First-principles data

ordered Sn0.2Si0.8C (Imm2, #44) (under biaxial strain of -1% in the (001) plane) was studied in LDA, where its hole mass (harmonic mean over directions) equals 0.582 m_e.

Within WC, HfWO4 (Cmmm, #65) (at 8 GPa) is found to have a density of states within about 0.2 eV of the Fermi level of 0.668 states/eV per atom.

Ta2S5 (Cmmm, #65) was studied in r²SCAN+rVV10 (remark: doubtful: it includes the strain energy of another functional's geometry), where its energy of formation equals -0.80 eV per atom.

Within PET-OMat-S+D3(BJ) (machine-learned potential), AlYSe3 (R-3c, #167) is found to have an energy relative to the Imma structure of 9.36 meV/atom.

MoCrN2 (P-3m1, #164) (under biaxial strain of +3% in the (0001) plane) was studied in PET-MAD-S 1.6 (machine-learned potential), where its volume equals 9.4 Å³ per atom.

Within GGA-PBEsol, WHf4C5 (R-3m, #166) (ε_[0001] = +1.6%, uniaxial) is found to have a lattice constant a of 3.200 Å, a lattice constant c of 40.04 Å, a density of 13.43 g/cm³, a mean distance to the nearest neighbour of 2.264 Å, a shortest distance from C to its first shell of neighbours of 2.213 Å and a longest distance from C to its first shell of neighbours of 2.309 Å.

Ti5Nb2N7 (C2/m) was studied in LDA, where its density of states within about 0.4 eV of the Fermi level equals 0.429 states/eV per atom.

Within r²SCAN+rVV10, SiC7 (P-43m, #215) is found to have a volume of 6.8 Å³ per atom.

ordered Al0.5Ga1.5O3 (R3, #146) (under biaxial strain of -0.8% in the (10-10) plane) was studied in PBE+D3, where its mean electron mass equals 0.28 electron masses.

ordered Mg0.5Zn0.5I2 (P2/m, #10) was studied in MACE-MPA-0+D3(BJ) (machine-learned potential) (remark: without LO-TO splitting), where its top optical phonon equals 243 cm⁻¹.

Within GGA-PBE, SnRuPb2O6 (P4/mmm, #123) is found to have a density of states within about 0.2 eV of the Fermi level of 0.379 states/eV per atom, a spin polarisation near the Fermi level of -1.29 % and a largest spin moment on one atom of 0.917 μB.

In the lab, unstrained K2Te3 (Pnma) shows a volume of 37.70 Å³/atom (diffraction). potassium tritelluride (K2Te3) (Pnma, #62) (under biaxial strain of +1.5% in the (001) plane) was studied in GGA-PBEsol, where its volume equals 36.7 Å³ per atom.

ordered Ta0.5Nb0.5Ru (P4/mmm, #123) was studied in PET-OMat-S (machine-learned potential), where its energy of formation equals -0.26 eV per atom.

Within rVV10, BiTeBr (P63mc) is found to have a volume of 35.8 Å³ per atom.

As measured, HfSi2 (Cmcm) has a band gap of 0 eV (metallic, no gap). Within optB88-vdW, ZrSi2-type hafnium disilicide is found to have a theoretical band gap of 0.00 eV.

NbNiSi2 (Pmm2) was studied in GGA-PBEsol, where its density of states within about 0.4 eV of the Fermi level equals 0.447 states/eV per atom.

In experiments on SrRuO3 (Pnma), the volume is 12.08 Å³/atom (diffraction). Within SevenNet-0 (machine-learned potential), tetragonal perovskite SRO (I4/mcm, #140) is found to have a volume of 12.5 Å³ per atom.

ordered In0.5Al0.5P (P-4m2, #115) (ε_[001] = +0.8%, uniaxial) was studied in LDA, where its energy relative to the unstrained cell equals 0.309 meV/atom and its uniaxial stress, positive in tension equals 0.563 GPa.

Within rev-vdW-DF2, ReTaSe3Te (P3m1, #156) is found to have a density of states within about 0.2 eV of the Fermi level of 0.855 states/eV per atom.

In experiments on Te (P3121), the C44 is 31.4 GPa (trigonal, single crystal), the Poisson's ratio is 0.33 (hexagonal), the longitudinal speed of sound is 2610 m/s, the transverse speed of sound is 1.41 km/s (polycrystal, 98% dense, ultrasonic pulse-echo) and the Debye temperature is 153 K (low-temperature value). trigonal tellurium (P3121, #152) was studied in LDA (remark: doubtful), where its elastic constant C44 equals 50.54 GPa, its Poisson's ratio (Hill average) equals 0.240, its longitudinal speed of sound in a polycrystal equals 3.347 km/s, its transverse speed of sound in a polycrystal equals 1.958 km/s and its elastic Debye temperature equals 205.8 K.

Within GGA-PBE, VTaN2 (P-6, #174) (+2% (0001) biaxial strain, out-of-plane dimension fixed) is found to have a density of states within about 0.4 eV of the Fermi level of 0.251 states/eV per atom, an energy relative to the unstrained cell of 17.66 meV/atom and a mean in-plane stress, positive in tension of 13.07 GPa.

LiNbCl6 (R-3) (-1.6% uniaxial strain along [0001]) was studied in vdW-DF, where its volume equals 25.1 Å³ per atom.

ordered Ge0.25Si0.75O2 (Immm, #71) (under biaxial strain of -1.5% in the (001) plane) was studied in rigid-ion Morse (force field), where its volume equals 8.4 Å³ per atom.

Within GGA-PBEsol, Mg5CdSe6 (P3m1, #156) is found to have a lowest optical phonon at the zone centre (negative if imaginary) of 25.65 cm⁻¹, a mean electronic relative permittivity of 5.108 and a long-wavelength refractive index (mean over directions) of 2.260.